First-principles data

Compound	Symmetry	Case	measured	Theory	Result
rhombohedral BaPt3	R-3m, No. 166	-	-	MACE-MPA-0 (machine-learned potential)	shear modulus (Hill average) 29.90 GPa; Young's modulus (Hill average) 79.74 GPa; elastic constant C11 217.1 GPa; elastic constant C12 73.96 GPa; elastic constant C13 10.37 GPa; elastic constant C33 134.5 GPa
rhombohedral BaPbSe2	R-3m, No. 166	-	-	DFT-PBEsol	static dielectric constant 28.1
orthorhombic Hf3TiIr4	Imm2, No. 44	-1.5% biaxial strain in the (100) plane	-	MACE-MPA-0 (machine-learned potential)	energy relative to the unstrained cell 6.703 meV/atom; mean in-plane stress, positive in tension -3.833 GPa
cubic Fe3Ge	Fm-3m, No. 225	-	Fe3Ge (Pm-3m): ordered moment = 2.2 μB (for Fe, by magnetisation measurements)	r2SCAN+SOC	density of states within about 0.2 eV of the Fermi level 0.814 states/eV per atom; largest spin moment on one atom 2.661 μB; largest orbital moment on one atom, in size 0.072 μB
hexagonal RuSn	P63/mmc, No. 194	-	-	SCAN	density of states within about 0.2 eV of the Fermi level 0.643 states/eV per atom; mean Fermi velocity 5.525 10⁵ m/s
orthorhombic Cu2GeSe3	Imm2	-	-	DFT-PBEsol	bulk modulus 71 GPa
triclinic Rb3LuBr4Cl2	P-1, No. 2	-	-	r2SCAN+D4	mean electronic relative permittivity 2.564; long-wavelength refractive index (mean over directions) 1.601
monoclinic MgSnZn2Te4	C2/m, No. 12	-	-	PET-MAD-S 1.6 (machine-learned potential)	bulk modulus 50 GPa
tetragonal Hf3TiRh2	P4mm, No. 99	-1.5% biaxial strain in the (001) plane	-	hybrid DFT (HSE06)	calculated band gap 0.00 eV
rhombohedral Cd2HgZn2S5	R3m, No. 160	-	-	DFT-PBEsol	formation energy -0.60 eV per atom
NiAs-type magnesium telluride	P63/mmc, No. 194	+3% shear strain between [1-100] and [11-20]	-	BEEF-vdW	energy relative to the unstrained cell 1.550 meV/atom; shear stress 0.612 GPa
orthorhombic BaPb2SrO4	Cmmm, No. 65	-	-	DFT-PBEsol	elastic Debye temperature 295.0 K